Simulation summary

## ScTa3N4 [P6_3/mmc]
r2SCAN results
density: 12.46 g/cm³
energy above competing phases: 20 meV/atom
cohesive energy: 7.47 eV/atom
states at Fermi level: 0.019 per eV per atom

## YCd2 [P4/nmm]
r2SCAN results
net magnetic moment: 0.00 μB/atom

## barium iodide [Pnma]
PBE results
calculated least direct gap: 4.02 eV

## Ag2PdF6 [P-3m1]
r2SCAN results
volume: 12.5 Å³/atom

## sodium tetrathiovanadate [I-43m]
HSE06 results
calculated band gap: 1.98 eV
experiment: Na3VS4 (P-421c): optical gap = 2.1 eV (roughly, at an unstated temperature, by diffuse reflectance, on a powder)

## rubidium hexafluorophosphate [R-3m]
PBE results
formation energy: -2.78 eV/atom

## D022-type trinickel aluminide
r2SCAN results
density: 7.65 g/cm³
energy above competing phases: 52 meV/atom
cohesive energy: 4.76 eV/atom
states at Fermi level: 1.25 per eV per atom
experiment: Ni3Al (L1_2, Pm-3m): cohesive energy = 4.62 eV per atom; Ni3Al (Pm-3m): density = 7.5 g/cm³

## BaSr5O6 [Cmmm]
r2SCAN results
calculated band gap: 3.02 eV

## BeNi2O5 [P3m1]
r²SCAN+rVV10 results
shear modulus: 58 GPa
Young's modulus: 146 GPa

## K4BeP2 [R-3m]
PBE results
volume: 32.7 Å³/atom
experiment: volume = 32.36 Å³/atom (diffraction)

## AlMo(OH)6 [R3]
r²SCAN+U+rVV10 results
volume: 7.7 Å³/atom

## dichlorine tetroxide [P2_12_12_1]
r²SCAN+D4 results
density: 2.15 g/cm³
energy above competing phases: 247 meV/atom

## CdCrF5 [C2/c]
r²SCAN+U results
net magnetic moment: 0.00 μB/atom

## KFeSe2 [C2/c]
r²SCAN+rVV10 results
density: 3.88 g/cm³
cohesive energy: 3.72 eV/atom

## cesium hafnium chloride [Fm-3m]
PBE results
formation energy: -2.08 eV/atom

## VPS3 [C2/m]
HSE06 results
calculated band gap: 2.78 eV